Computed values

| Formula | Space group | Case | experiment | Functional | Remark | Result |
|---|---|---|---|---|---|---|
| α-elemental iron | - | - | saturation moment per atom = 2.216 μB (α, bcc) | revTPSS | - | net spin moment 2.2 μB/atom |
| delafossite CuAlO2 | R-3m | - | volume = 10.04 Å³/atom (diffraction) | PBE | - | V/N 10 Å³/atom |
| klockmannite CuSe | P63/mmc | +1.2% biaxial strain in the (0001) plane | - | LDA | - | D(E) averaged from about 0.4 eV below to about 0.4 eV above EF 0.335 states/eV per atom; strain energy Es 3.755 meV per atom; average in-plane normal stress (+ tensile, − compressive) 2.630 GPa |
| Ag2SnBr6 | Fm-3m | - | - | LDA | doubtful: the gap is so narrow that the bands may be crossed or inverted | theoretical minimum direct band gap 0.156 eV |
| chalcopyrite copper indium selenide | - | ε = +4.5% along [110], all other strain components zero | - | PBE | - | strain energy Es 12.62 meV per atom; tension-positive uniaxial stress 3.605 GPa |
| Re2Mo2SeTe7 | Pm | - | - | MACE-MPA-0 (machine-learned potential) | doubtful: it includes the strain energy of another functional's geometry | ΔHf -0.2 eV atom⁻¹ |
| chalcopyrite CdSnAs2 | I-42d | - | band gap = 0.26 eV (chalcopyrite, 298 K) | PBE+SOC | doubtful: the gap is so narrow that the bands may be crossed or inverted | theoretical minimum direct band gap 0.039 eV |
| YScInN3 | P3m1 | [0001] axis strained uniaxially by -3% | - | LDA | - | electron band mass 0.49 m0 |
| Ge2ZrTiO6 | Pmm2 | - | - | HSE06 | - | theoretical minimum direct band gap 3.337 eV |
| Rb3CuO2 | R-3c | - | - | PBE | - | lattice parameter a 8.228 Å; c-axis lattice parameter 15.06 Å; crystal density 3.972 g/cm3; average nearest-neighbor distance 2.367 Å; shortest center-to-vertex distance in the Cu coordination polyhedron 1.820 Å; d_max from Cu to its first coordination shell 1.820 Å |
| KPtS6I | P312 | - | - | BLYP | doubtful: the gap is so narrow that the bands may be crossed or inverted | theoretical band gap 0.0 eV |
| GeSi5N8 | Pm | [010] axis strained uniaxially by -3% | - | PBE | - | lattice parameter a 7.761 Å; unit-cell parameter b 2.866 Å; c-axis lattice parameter 7.785 Å; crystal density 3.593 g/cm3; average nearest-neighbor distance 1.738 Å; shortest center-to-vertex distance in the N coordination polyhedron 1.720 Å |
| cuprite red copper oxide | - | - | volume = 12.96 Å³/atom (diffraction) | PBE | - | V/N 13 Å³/atom |
| Fe3NiSi | P213 | +3.6% biaxial strain in the (001) plane, other dimensions held | - | PBEsol | - | D(E) averaged from about 0.4 eV below to about 0.4 eV above EF 0.928 states/eV per atom; spin polarisation in the vicinity of the Fermi level -33.44 %; maximum local spin moment 2.350 μ_B; average in-plane normal stress (+ tensile, − compressive) 13.38 GPa |
| Co2AgCu | R3m | - | - | PBEsol | - | V/N 12 Å³/atom |
| NbSeSBr2 | - | two-dimensional (2D) nanosheet | - | PBE0@PBE | - | theoretical band gap 3.1 eV |
| Ti3Co3Ge2Si | P-6 | at 4 GPa | - | PET-OMAD-S (machine-learned potential) | - | V/N 13 Å³/atom |
| CsPt2Se3 | R-3m | biaxially strained by -1% in the (10-10) plane | - | LDA | - | V/N 27 Å³/atom |
| hafnium germanate (HfGeO4) | P-42_1m | - | - | PBEsol | - | C13 155.8 GPa; C33 477.3 GPa; C44 117.1 GPa; VRH Poisson's ratio 0.279; longitudinal wave speed cL in a polycrystal 6.861 km/s; polycrystalline transverse sound velocity 3.799 km/s |
| Mg2WB6 | P6/mmm | biaxially strained by +2% in the (0001) plane | - | PET-OMat-S (machine-learned potential) | - | strain energy Es 12.79 meV per atom; average in-plane normal stress (+ tensile, − compressive) 10.24 GPa |
| Li2NiMn3O8 | R-3m | - | - | r2SCAN | not the ground state; doubtful: it includes the strain energy of another functional's geometry | ΔHf -2.0 eV atom⁻¹ |
| InAlPAs | R3m | biaxially strained by +1% in the (10-10) plane | - | HSE06@PBE | - | theoretical minimum direct band gap 1.325 eV |
| HgZnGa4S8 | C2 | external pressure of 6 GPa | - | r2SCAN | - | directionally averaged hole effective mass (harmonic mean) 0.432 m0 |
| HfSSe | - | two-dimensional (2D) nanosheet | - | HSE06 | - | electron affinity χ 4.8 eV |